Simulation summary

Formula; Symmetry; Theory; Theoretical bandgap [eV]; experiment
sulvanite Cu3VS4; -; r2SCANh; 1.9; band gap 1.3 eV (infrared absorption edge)
Cu5Be7; #166; r²SCAN; 0.0; -
CuAgAsP3; #14; HSE; 1.0; -
Tl2ScInS4; #164; G0W0 with spin-orbit coupling; 1.2; -
Cd8Te7Se; F-43m; DD-RSH-CAM with spin-orbit coupling; 1.5; -
Sn3WO6; #12; HSE; 3.2; -
Rb2MoO4; #227; HSE; 6.1; -
TlGa3O6; #8; HSE; 2.7; -
Gd4Ga2O9; P21/c; HSE; 5.2; -
Zr(TeO3)2; #205; PBE0; 5.7; -
In4Al15BAs20; #1; r2SCAN+rVV10; 1.7; -
Li11Nb12O36; #1; HSE; 2.4; -
Pd2Au3; C2/m; r²SCAN; 0.0; -
Cs2NaNi3RhTe6; #166; r2SCAN+rVV10; 0.5; -
Mn3NiN antiperovskite; -; r²SCAN; 0.0; -
CaMo2O7; #4; HSE; 5.3; -